{"formula": "tetragonal CaSr3F8", "sg": "No. 139", "xc": "r²SCAN+D3(BJ)-ATM", "enthalpy of formation [eV atom⁻¹]": -4.3}
{"formula": "cubic HgBaKSb", "sg": "No. 216", "xc": "GGA-PBEsol", "remark": "doubtful", "static dielectric constant κ": 31}
{"formula": "Zn3GaAlSe6", "sg": "R3m", "xc": "GGA-PBEsol", "bulk elastic modulus [GPa]": 57}
{"formula": "orthorhombic ZnInScSe3", "sg": "No. 63", "case": "(010) biaxial strain, ε = +1%", "xc": "HSE06 hybrid DFT", "average volume per atom [Å³ per atom]": 26}
{"formula": "zinc blende ZnSe", "sg": "No. 216", "case": "(110) biaxial strain, ε = +1%", "xc": "WC", "calculated minimum direct band gap [eV]": 1.021, "expt.": "unstrained ZnSe (cubic, F-43m): band gap = 2.67 eV (300 K)"}
{"formula": "monoclinic Ga2In2Se3Te", "sg": "No. 8", "case": "(100) biaxial strain, ε = +2%", "xc": "HSE06+D3(BJ)", "lowest q = 0 optical phonon frequency ν_opt (minus sign if imaginary) [1/cm]": 45.47}
{"formula": "monoclinic Cu2MgSiS2Te2", "sg": "No. 5", "xc": "r2SCAN meta-GGA", "highest zone-center phonon frequency of the computed cell [1/cm]": 462.3}
{"formula": "rhombohedral Zr3N", "sg": "No. 167", "xc": "r2SCAN meta-GGA", "enthalpy of formation [eV atom⁻¹]": -1.0}
{"formula": "cubic AuRb2Cl", "sg": "No. 225", "xc": "EV93", "conduction-band effective mass [m0]": 0.64}
{"formula": "tetragonal YMg6Ca", "sg": "No. 123", "xc": "r²SCAN+SOC", "average volume per atom [Å³ per atom]": 26}
{"formula": "rhombohedral Al2In3Sb2As3", "sg": "No. 160", "xc": "SevenNet-l3i5 (machine-learned potential)", "polycrystalline shear modulus in the Voigt-Reuss-Hill approximation [GPa]": 19.60, "Young's modulus (Voigt–Reuss–Hill average) [GPa]": 51.89, "C11 [GPa]": 76.25, "C12 [GPa]": 35.67, "C13 [GPa]": 32.67, "C33 [GPa]": 87.65}
{"formula": "wurtzite cadmium selenide", "sg": "No. 186", "case": "(10-10) biaxial strain, ε = -1%", "xc": "GGA-PBEsol", "remark": "without LO-TO splitting", "maximum zone-center phonon frequency (no LO-TO splitting) [1/cm]": 188}
{"formula": "monoclinic ZnBr3", "sg": "No. 5", "xc": "GAM", "remark": "without LO-TO splitting", "maximum zone-center phonon frequency (no LO-TO splitting) [1/cm]": 198}
{"formula": "orthorhombic silicon diselenide (SiSe2)", "sg": "No. 72", "xc": "DD-PBE0", "calculated minimum direct band gap [eV]": 3.812}
{"formula": "cubic Hg4Te3Se", "sg": "No. 215", "xc": "optB88-vdW", "enthalpy of formation [eV atom⁻¹]": -0.2}
{"formula": "tetragonal Sn2Al4TeS", "sg": "No. 82", "xc": "MN15", "calculated minimum direct band gap [eV]": 2.657}
{"formula": "triclinic TlClBr2", "sg": "No. 1", "xc": "HSE06+D3(BJ)", "calculated bandgap energy [eV]": 2.6}
{"formula": "tetragonal BiMgNaO4", "sg": "No. 82", "case": "under an applied pressure of 20 GPa", "xc": "PET-OMat-S (machine-learned potential)", "remark": "without LO-TO splitting", "maximum zone-center phonon frequency (no LO-TO splitting) [1/cm]": 639}
{"formula": "tetragonal Bi2MgSrRb2", "sg": "No. 115", "xc": "mBJ", "remark": "doubtful", "reciprocal of the direction-averaged inverse hole effective mass [m0]": 2.545}
{"formula": "rhombohedral Ru2Mo3Cr", "sg": "No. 166", "xc": "MACE-MPA-0 (machine-learned potential)", "average volume per atom [Å³ per atom]": 14}
{"formula": "hexagonal Ni2Ir3La", "sg": "No. 191", "xc": "MS-PBEl", "average volume per atom [Å³ per atom]": 16}
{"formula": "tetragonal CdLi2Br4", "sg": "No. 111", "xc": "MACE-MPA-0 (machine-learned potential)", "remark": "without LO-TO splitting", "maximum zone-center phonon frequency (no LO-TO splitting) [1/cm]": 285}
{"formula": "CaLaPtCu", "sg": "P3m1", "xc": "r²SCAN+SOC", "calculated bandgap energy [eV]": 0.0}
{"formula": "rutile germanium dioxide", "sg": "No. 136", "case": "+5.4% [001]/[100] shear strain", "xc": "AM05", "remark": "without LO-TO splitting", "maximum zone-center phonon frequency (no LO-TO splitting) [1/cm]": 812, "expt.": "unstrained GeO2 (rutile-type, P42/mnm): highest zone-centre phonon = 873 cm⁻¹ (300 K, micro-Raman spectroscopy)"}